First-principles data

We ran HSE06 on AlCuPtRh (space group Pmmm) and found that its compression modulus is 208 GPa.
We ran LDA on kesterite CZTS (+3.6% isotropic strain within the (001) plane) and found that its average volume per atom is 19.3 Å3/atom. In experiments on unstrained Cu2ZnSnS4 (I-4), the volume is 20.02 Å³/atom (293 K, diffraction).